First-principles data

Formula & Symmetry & System & Method & Bulk modulus K [GPa] & lab value \\
\hline
Ti & Fm-3m & - & DFT (PBE) & 110 & Ti (P63/mmc): bulk modulus 104 GPa (293 K) \\
Ga$_3$Al$_3$As$_5$Sb & #156 & - & GFN1-xTB (tight binding) & 61 & - \\
GeScSb$_3$S$_7$ & #156 & - & rVV10 & 41 & - \\
Ga$_2$Si$_2$O$_7$ & #15 & - & MACE-MPA-0 (machine-learned potential) & 114 & - \\
InSbPAs & Pmm2 & - & PET-MAD-S 1.6 (machine-learned potential) & 35 & - \\
HoIr$_2$Sn$_2$ & #139 & - & MACE-MPA-0 (machine-learned potential) & 133 & - \\
wurtzite InSb & - & - & DFT (PBEsol) & 43 & InSb (F-43m): bulk modulus 46.9 GPa (298 K, adiabatic) \\
Ge3Hf3N8 & C2 & - & PET-OMat-S (machine-learned potential) & 121 & - \\
InGaAs2 & P-4m2 & on the lattice of InGaSb2 & MACE-MPA-0 (machine-learned potential) & 21 & - \\
Mg3Cu5S7Se & P3m1 & - & MACE-MPA-0 (machine-learned potential) & 60 & - \\
Pb$_3$SnTe$_4$ & #123 & - & GFN1-xTB (tight binding) & 100 & - \\
NiSi$_2$ & #225 & - & DFT (PBEsol) & 159 & - \\
wurtzite HgSe & - & on the lattice of CdSe & PET-OMAD-S (machine-learned potential) & 56 & unstrained HgSe (F-43m): bulk modulus 50 GPa \\
TaNbAl6 & C2/m & C2/m order with 83% unlike pairs & MACE-MPA-0 (machine-learned potential) & 161 & - \\
pyrite-type PdSe$_2$ & - & - & DFT (PBEsol) & 95 & - \\
InCuAl2O4 & P-6m2 & - & MACE-MPA-0 (machine-learned potential) & 144 & - \\